At the GGA-PBEsol level, rhombohedral CoCrF6 [#148] shows a volume of 11.5 Å³ per atom.
At the GGA-PBEsol level, hexagonal Ti3Co3GeSi2 [#174] (-1.5% uniaxial strain along [0001]) shows a volume of 12.7 Å³ per atom.
At the GGA-PBEsol level, tetragonal Co3NiCu2 [#99] shows a volume of 10.7 Å³ per atom.
According to GGA-PBEsol, orthorhombic Mn3Fe2Co2 [#69] (+1.6% uniaxial strain along [001]) has a volume of 10.8 Å³ per atom.
According to PET-MAD-S 1.6 (machine-learned potential), B2 PbS (at 6 GPa) has a volume of 22.0 Å³ per atom. Experiment gives PbS (Fm-3m) at ambient pressure a volume of 26.06 Å³/atom (250 K, diffraction).
At the r²SCAN level, rhombohedral Ti3Ni4 [#148] (at 3 GPa) shows a volume of 12.7 Å³ per atom. Experiment gives Ti3Ni4 (R-3) at ambient pressure a volume of 13.23 Å³/atom (diffraction).
According to r2SCAN+D3(BJ), cubic Xe [#229] has a volume of 62.9 Å³ per atom.
According to MACE-MPA-0 (machine-learned potential), Sr2HfSbO6 [P21/c] has a volume of 14.2 Å³ per atom.
According to PET-MAD-S 1.6 (machine-learned potential), δ-WO3 has a volume of 13.5 Å³ per atom. Experimentally, it has a volume of 13.19 Å³/atom (diffraction).
At the HSE level, Hf2Ge [I4/mcm] (+0.5% uniaxial strain along [001]) shows a volume of 19.4 Å³ per atom.
At the r2SCAN+rVV10 level, hexagonal NiWAs2 [#194] shows a volume of 15.1 Å³ per atom.
At the r2SCAN+D3(BJ) level, orthorhombic KHS [#25] shows a volume of 20.3 Å³ per atom.
At the GGA-PBEsol level, trigonal V3MnGa2C2 [#156] shows a volume of 11.5 Å³ per atom.
At the LDA level, monoclinic wolframite-type CuWO4 (remark: not the ground state; doubtful) shows a volume of 10.3 Å³ per atom. Experimentally, CuWO4 (P-1) has a volume of 11.10 Å³/atom (diffraction).
According to MEAM (force field), tetragonal MnFeCoNi [#119] (at 12 GPa) has a volume of 10.9 Å³ per atom.
According to GGA-PBEsol, BaRhO3 [P63/mmc] has a volume of 14.1 Å³ per atom.
According to r2SCAN+SOC, Ti2InAl [P4/mmm] (-1.6% biaxial strain in the (100) plane) has a volume of 17.1 Å³ per atom.
According to EAM (force field), tetragonal Al3Cu4 [#139] has a volume of 13.6 Å³ per atom.
At the GGA-PBEsol level, tetragonal Cs4KCuO2Se [#123] shows a volume of 33.4 Å³ per atom.
According to r²SCAN, monoclinic Sr5O4Se [#12] has a volume of 20.4 Å³ per atom.
At the HSE level, Cs2PdF3I [Amm2] shows a volume of 27.8 Å³ per atom.
According to r²SCAN, cubic PtAg3 [#221] has a volume of 16.7 Å³ per atom.
According to HSE06+D3(BJ), triclinic C4H5N3Se5 [#2] has a volume of 15.5 Å³ per atom.
According to rVV10, C12H12S4 [P21/c] (at 2 GPa) has a volume of 9.2 Å³ per atom. In the lab, C12H12S4 (P21/c) at ambient pressure shows a volume of 10.66 Å³/atom (296 K, diffraction).